Computed values

At the MACE-MPA-0 (machine-learned potential) level, Cs3RbMg4Bi4 (#107) shows an atomic volume of 39.1 A^3/atom.
At the GGA-PBEsol level, Sr5AsP7 (#8) (remark: without LO-TO splitting) shows a highest-frequency Γ mode without LO–TO splitting of 438 cm-1.
At the r²SCAN level, TiIn (#11) shows a density of 7.064 g/cm^3, a nearest-neighbor distance averaged over all atoms of 2.899 Å, an a of 3.021 Å, a b-axis lattice constant of 4.894 Å, a c of 5.172 Å and a conventional-cell β of 90.00 degrees.
According to r²SCAN, NaLi3Be2S4 (#8) has an atomic volume of 15.8 A^3/atom.
According to r²SCAN, ZnCd5Se6 (#5) has a theoretical VBM–CBM gap of 0.55 eV.
At the HSE level, Cu2Al2SSe3 (#5) (remark: without LO-TO splitting) shows a highest-frequency Γ mode without LO–TO splitting of 414 cm-1.
At the r²SCAN level, ZnIn2SnO6 (#146) (under uniaxial strain of +2.4% in the [0001] direction, other dimensions fixed) shows a lowest optical phonon frequency at Γ (imaginary shown as negative) of 96.72 cm-1, a relative permittivity εr (electronic contribution, averaged over directions) of 4.409 and a n_avg (long-wavelength limit, mean over directions) of 2.100.
At the LDA level, TiSnSe4 (C2/m) (+2.4% biaxial strain in the (100) plane, other dimensions held) shows a N(E) within ~0.2 eV of EF of 0.436 states/eV per atom, a strain-induced change in total energy of 10.71 meV atom⁻¹ and an average in-plane stress (σxx + σyy)/2 (tensile > 0) of 2.966 GPa.
According to GGA-PBEsol, hexagonal WC (#187) (+1.6% [0001] uniaxial strain) has a N(E) within ~0.2 eV of EF of 0.137 states/eV per atom, a strain-induced change in total energy of 7.238 meV atom⁻¹ and a uniaxial stress (tension positive) of 14.05 GPa.
According to GGA-PBEsol, In2SbBi (#122) has a lowest optical phonon frequency at Γ (imaginary shown as negative) of 25.86 cm-1.
According to PET-OMat-S (machine-learned potential), CuIn4AlSe8 (#111) has a Voigt–Reuss–Hill shear modulus of 15.91 GPa, an E_Hill of 40.17 GPa, a C11 of 42.06 GPa, a C12 of 21.62 GPa, a C13 of 22.07 GPa and a C33 of 38.46 GPa.
At the r²SCAN level, ScInS2 (#166) shows an average electron effective mass of 0.86 mₑ.
According to BEEF-vdW, HfSn2PtS8 (C2/m) (+3% biaxial strain in the (100) plane, other dimensions held) has a strain-induced change in total energy of 10.56 meV atom⁻¹ and an average in-plane stress (σxx + σyy)/2 (tensile > 0) of 2.330 GPa.
According to HSE, Cs2SeF2Cl4 (#139) has an atomic volume of 30.5 A^3/atom.
According to rVV10, C2Br4S2 (#14) has a formation energy from the elements of 0.07 eV per atom.
According to r²SCAN+SOC, Zr4B2SbS (#187) has a N(E) within ~0.2 eV of EF of 0.403 states/eV per atom.
At the r²SCAN level, Ge3PO4F3 (P1) shows an atomic volume of 16.3 A^3/atom.
At the PBEsol+DMFT level, VAu7 (#225) shows a largest persistent d-electron local moment in the paramagnet of 3.359 μB and a max. d-shell μ_inst of 3.503 μB.
At the GGA-PBEsol level, Ag4Mg2InGa (#123) shows an atomic volume of 17.5 A^3/atom.
At the HSE level, TaAlRu4 (#216) shows a theoretical VBM–CBM gap of 0.00 eV.
According to HSEsol+SOC, PtNiSi (#129) has a theoretical VBM–CBM gap of 0.00 eV. Experiment gives PtNiSi (P-62m) a band gap of 0 eV (metallic, no gap).
At the WC level, Sr2HfO4 (Pbam) shows a theoretical minimum direct band gap of 3.405 eV.
According to r²SCAN, NbMo2C2 (#166) has a N(E) within ~0.2 eV of EF of 0.500 states/eV per atom, a ħω_p (directional average) of 5.843 eV, an ωp (basal plane) of 6.325 eV, a bare c-axis plasma frequency ωp,c of 4.733 eV, a ρ × λ (directional average) of 8.413 10⁻¹⁶ Ω m² and a ρλ figure of merit for basal-plane transport of 7.307 10⁻¹⁶ Ω m².
At the GGA-PBEsol level, MnP-type NiSi (#62) (+2% isotropic strain within the (100) plane) shows a lowest optical phonon frequency at Γ (imaginary shown as negative) of 145.1 cm-1.
According to rVV10, InCl2Br (#12) (+4.5% shear deformation between [010] and [001]) has a strain-induced change in total energy of 1.632 meV atom⁻¹ and a shear stress component of 0.406 GPa.
At the PET-MAD-S 1.6 (machine-learned potential) level, Ga3Al3P4Sb2 (Pmm2) (remark: without LO-TO splitting) shows a highest-frequency Γ mode without LO–TO splitting of 432 cm-1.
According to MACE-MPA-0 (machine-learned potential), IrRh3P4S4 (#146) has an aggregate shear-wave velocity VS of 3.786 km/s and a Debye characteristic temperature from elastic data of 499.6 K.
According to r²SCAN, HfMoNiSi2 (#119) has a formation energy from the elements of -0.42 eV per atom.
According to r²SCAN, InGaAl2N4 (P-42m) (+2.4% biaxial strain in the (110) plane, other dimensions held) has a strain-induced change in total energy of 17.96 meV atom⁻¹ and an average in-plane stress (σxx + σyy)/2 (tensile > 0) of 9.910 GPa.
At the GGA-PBEsol level, TaWMoP3 (Cm) shows a bulk resistivity at room temperature of 15.8 micro-ohm cm.
According to DD-RSH-CAM, K2Na2MgZn3P4 (#42) (+1% [100] uniaxial strain) has a theoretical VBM–CBM gap of 1.81 eV.
According to GGA-PBEsol, 9R-BaRuO3 (R-3m) (+5.4% shear strain between [1-100] and [11-20]) has a lowest optical phonon frequency at Γ (imaginary shown as negative) of 51.16 cm-1.